Q: What does r²SCAN give for a (10-12) slab of Mn3Fe2Si3 [P63/mcm, hexagonal]?
A: The E_surf is 1.9 J/m².

Task: estimate the r²SCAN result for Er2Fe2Ge2C [C2/m, monoclinic].
Answer: B_0 110 GPa

Task: estimate the r²SCAN result for YThCo4B4 [P4/mmm].
Answer: ρ 8.18 g/cm^3, energy relative to the most stable decomposition products 0 meV/atom, cohesive energy 5.88 eV atom⁻¹ and electronic DOS g(E_F) 0.29 per eV per atom

Q: What does r²SCAN give for beta-NaGaO2?
A: The E_f is -2.1 eV atom⁻¹.

Task: estimate the PBEsol+DMFT at 600 K with a fixed double counting result for BaNiN [Pnma, orthorhombic].
Answer: magnetic-ion PDOS normalized to the total DOS at the poorer DMFT gap edge (0 when the gap is absent or determined by a wide band) 0.00 %

Q: What does r²SCAN give for TlSe-type TlInS2?
A: The computed E_gap is 1.2 eV.
Experimentally, TlInS2 (layered, C2/c) has a band gap of 2.28 eV (fundamental absorption edge).

Q: What does HSE06 give for AgMnAs2O7 [P1, triclinic]?
A: The computed minimum direct energy gap is 2.21 eV, the ρ is 5.07 g/cm^3 and the energy relative to the most stable decomposition products is 27 meV/atom.

Task: estimate the r2SCAN+rVV10 result for LaAuSb2 [P4/nmm, tetragonal].
Answer: magnetic moment per atom 0.0 μ_B/atom

Task: estimate the r²SCAN result for the (112) surface of Mn4Fe2Ga3 [I4/mmm] (remark: perhaps lowered by a distortion).
Answer: E_surf 1.4 J/m²

Q: What does rev-vdW-DF2 give for BaCaPb [Pnma, orthorhombic]?
A: The ρ is 5.59 g/cm^3 and the energy relative to the most stable decomposition products is -44 meV/atom.

Task: estimate the r²SCAN result for the (01-18) surface of SrNi4O8 [R-3m].
Answer: E_surf 0.9 J/m²

Task: estimate the PBEsol+DMFT at 600 K with U = 3.8 eV result for MgMo2O4 [Fd-3m] (u: 3.8, double counting: following, bands: pbesol, kelvin: 600).
Answer: magnetic-ion PDOS normalized to the total DOS at the poorer DMFT gap edge (0 when the gap is absent or determined by a wide band) 0.00 %

Q: What does r²SCAN give for Sr3SbBr3 [Pm-3m, cubic]?
A: The modulus of rigidity (G) is 18 GPa and the Young modulus is 45 GPa.

Q: What does r²SCAN give for Mn2V3O8 [C2/m, monoclinic]?
A: The V/N is 11 Å^3/atom.

Q: What does r²SCAN give for cubic quadruple perovskite NdMn7O12 (remark: 4f moments left out)?
A: The largest site-resolved magnetic moment is 3.42 μB, the J_s is 1.59 T, the abs((N_↑ − N_↓)/(N_↑ + N_↓)) at E_F is 100 % and the FM stabilisation energy against the most favourable competing order is 6 meV per magnetic atom.
In the lab, NdMn7O12 (monoclinic quadruple perovskite I2/m, C2/m) shows an ordered moment of 3.73 μB (for Mn, 1.5 K, neutron powder diffraction).

Task: estimate the r²SCAN result for half-Heusler LiGaSi.
Answer: ρ 3.51 g/cm^3, energy relative to the most stable decomposition products 44 meV/atom and cohesive energy 3.24 eV atom⁻¹

Q: What does r²SCAN give for In2Ga4O9 [P-3c1, trigonal]?
A: The modulus of rigidity (G) is 84 GPa and the Young modulus is 223 GPa.

Task: estimate the diffusion Monte Carlo on cohesion (with LDA's fixed nodes) result for Sr3Sb2O6 [P-1].
Answer: DMC atomization energy per atom 4.89 eV atom⁻¹

Task: estimate the r²SCAN result for a (001) slab of CrMnB2 [Amm2, orthorhombic].
Answer: E_surf 2.6 J/m²

Q: What does diffusion Monte Carlo on cohesion (with LDA's fixed nodes, against r2SCAN) give for BaSrF4 [I41/amd, tetragonal]?
A: The DMC correction to E_coh is -0.14 eV atom⁻¹.

Q: What does r²SCAN give for pyrochlore Nd2Pt2O7 (remark: 4f moments left out)?
A: The magnetic moment per atom is 0.0 μ_B/atom.

Task: estimate the r²SCAN result for Na4TiO4 [P-1, triclinic].
Answer: magnetic moment per atom 0.0 μ_B/atom

Q: What does r2SCAN+rVV10 give for Zn(OH)2 [P212121, orthorhombic]?
A: The ρ is 3.21 g/cm^3, the energy relative to the most stable decomposition products is 8 meV/atom and the cohesive energy is 3.71 eV atom⁻¹.
In experiments on it, the density is 3.053 g/cm³ (orthorhombic, 298 K).

Task: estimate the r²SCAN result for Mg3SeS2 [P-3m1, trigonal].
Answer: E_f -1.6 eV atom⁻¹